Simulation summary

CrZrGe in Pnma / r2SCAN / cell volume per atom 17.2 Å³/atom
SnIr5RuScB in Imm2 / r2SCAN / cell volume per atom 14.4 Å³/atom
Co3CuO4 in C2 / r²SCAN+U / cell volume per atom 9.7 Å³/atom
BeZn4O5 in P21 / r2SCAN / cell volume per atom 10.6 Å³/atom
L12 lanthanum tristannide in Pm-3m / r2SCAN / cell volume per atom 27.7 Å³/atom [expt.: volume 27.34 Å³/atom (diffraction)]
ZrZnBi2O6 in P21 / r2SCAN / cell volume per atom 13.4 Å³/atom
SrLa3SbSe4 in R3 / r²SCAN+rVV10 / cell volume per atom 29.1 Å³/atom
Ga3S4 in P1 / r²SCAN+rVV10 / cell volume per atom 21.8 Å³/atom